Computed values

Hf₃Se₅S, As-for-S substitution (As_S) in a sheet, substituted fraction x = 1/4
functional: GGA-PBEsol
remark: doubtful
work function: 5.75 eV

GeSi₂N₄ in #11, neutral Si vacancy defect (v_Si) (site 1 of 2), 28 atoms per supercell, pure elements as reference
functional: GGA-PBEsol
energy of formation: 11.90 eV

MoO2 in Fd-3m, (001) surface, 6.1 Å film
functional: BLYP
average DOS within approximately ±0.2 eV of the Fermi level: 0.452 states/eV per atom

TiMoP in #31, W-for-Mo substitution (W_Mo) (7-fold site), 12.5% W doping
functional: GGA-PBEsol
average DOS within approximately ±0.4 eV of the Fermi level: 0.577 states/eV per atom

TiCrS₄ in #10
functional: rev-vdW-DF2
mean atomic volume: 17.6 Å^3/atom

MnCoF₄ in #35
functional: GGA-PBE
calculated widest gap in the density of states around E_F: 0.812 eV
calculated ε(lowest unoccupied) − ε(highest occupied): 0.648 eV

(001) rock-salt potassium chloride surface, 6.2-Å-thick slab
functional: GGA-PBE
remark: doubtful: it includes the strain energy of another functional's geometry
surface energy σ: 0.10 J/m^2
measured: surface energy = 0.11 J/m² ((001) face, extrapolated to 0 K, cleavage or contact angle)

Rh in Fm-3m, (111) surface, 4.4 Å film
functional: MACE-MPA-0 (machine-learned potential)
surface energy σ: 1.89 J/m^2

rock-salt rubidium bromide in #225
functional: WC
calculated widest gap in the density of states around E_F: 4.425 eV
calculated ε(lowest unoccupied) − ε(highest occupied): 4.425 eV
measured: band gap = 7.4 eV (rocksalt)

theta-Al2O3 in C2/m, (100) surface, 17.4 Å film
functional: LDA
conduction band minimum below the vacuum level: 2.50 eV
measured: Al2O3 (amorphous): electron affinity = 3 eV

ordered ZnTe₀.₇₅Se₀.₂₅ in #215
functional: GGA-PBEsol
a-axis length: 5.964 angstrom
mass density: 5.662 g/cm³
mean nearest-neighbour (NN) spacing: 2.535 angstrom
mean bond length at the Te site for 4-fold coordination: 2.616 angstrom

MoZn7 in Fm-3m, Li substituting for Zn (next to 12 Zn), 1 in 28
functional: GGA-PBEsol
average DOS within approximately ±0.4 eV of the Fermi level: 0.245 states/eV per atom

Li₂Sr₆SbAsO₁₂ in #148
functional: MACE-MPA-0 (machine-learned potential)
mean atomic volume: 14.1 Å^3/atom

ordered GaTe₀.₅Se₀.₅ in #156, two-dimensional structure, 3L
functional: PBE+D3(BJ)
remark: doubtful
ionisation energy: 4.47 eV

Ba₃SrTaNbO₉ in #156
functional: PW91
remark: doubtful
directionally averaged hole effective mass (harmonic mean): 1.902 mₑ

alpha-germanium selenide, two-dimensional structure, 3L
functional: LDA
conduction band minimum below the vacuum level: 3.86 eV
measured: GeSe (Pnma): electron affinity = 4.27 eV (ionisation energy less the band gap)

ordered In₀.₇₅Al₀.₂₅P in #121
functional: GGA-PBEsol
a-axis length: 5.768 angstrom
c-axis length: 23.04 angstrom
mass density: 4.292 g/cm³
mean nearest-neighbour (NN) spacing: 2.438 angstrom
mean bond length at the In site for 4-fold coordination: 2.538 angstrom

In₉AlGa₂Se₁₂ in #157
functional: vdW-DF2
electron effective mass m*: 0.08 mₑ

GeCrTe₃ in #148, two-dimensional structure, 2L
functional: r2SCAN+D3(BJ)
electron effective mass m*: 0.32 mₑ

Pb₄C₃Ge in #115, neutral C-on-Pb antisite (C_Pb) (next to 2 C), 32 atoms per supercell, pure elements as reference
functional: r²SCAN
energy of formation: -1.38 eV

TiVW₂O₁₀ in #25
functional: SevenNet-l3i5 (machine-learned potential)
mean atomic volume: 12.3 Å^3/atom

ordered Sc₀.₂₅Ga₀.₅Al₀.₂₅N in #156, neutral Ga-on-Sc antisite (Ga_Sc), 32 atoms per supercell, pure elements as reference
functional: PET-OMat-S (machine-learned potential)
energy of formation: 2.18 eV

(110) Li₃Cl₂I surface in #139, 13.7-Å-thick slab
functional: LAK
conduction band minimum below the vacuum level: 1.06 eV

ordered Zn₀.₅Hg₀.₅Se₀.₅Te₀.₅ in #160, neutral Hg vacancy defect (v_Hg), periodic cell with 28 atoms
functional: GGA-PBE
mean outward displacement of first-shell atoms from the defect site: -0.372 angstrom
maximum change in position of a host atom: 0.471 angstrom